How well do first-principles methods describe Zr2Al (I4/mcm)?

Lattice constant a. Calculations give 6.853 Å with DFT-PBE, 6.759 Å with DFT-PBEsol and 6.831 Å with DFT (r2SCAN). Experiment gives 6.854 Å (powder, X-ray diffraction).

Lattice constant c. Calculations give 5.408 Å with DFT (r2SCAN), 5.378 Å with DFT-PBE and 5.319 Å with DFT-PBEsol. In the lab it is 5.501 Å (powder, X-ray diffraction).